rock-salt LuBi (Fm-3m): calculated and measured properties

Lattice constant a
- expt.: 6.156 Å (NaCl type)
- calculated, DFT (PBEsol): 6.132 Å
- calculated, DFT (r2SCAN): 6.206 Å
- calculated, DFT (PBE): 6.218 Å

Band gap
- expt.: 0 eV (metallic, no gap)
- calculated, DFT (r2SCAN): 0.00 eV
- calculated, revPBE: 0.00 eV
- calculated, rev-vdW-DF2: 0.00 eV
- calculated, DFT-LDA: 0.00 eV
- calculated, rSCAN: 0.00 eV
- calculated, PBEsol+D3(BJ): 0.00 eV
- calculated, PBEsol+SOC: 0.00 eV
- calculated, r²SCANh: 0.00 eV
- calculated, DFT (PBEsol): 0.00 eV
- calculated, DFT (PBE): 0.00 eV
- calculated, vdW-DF2: 0.00 eV
- calculated, hybrid DFT (HSE06): 0.00 eV
- calculated, LDA+SOC: 0.00 eV
- calculated, vdW-DF-cx: 0.00 eV

Resistivity at 300 K
- expt.: 21.6 μΩ cm (single crystal, 300 K, four-probe)
- calculated, DFT (r2SCAN): 25.5 μΩ cm
- calculated, DFT (PBEsol): 20.25 μΩ cm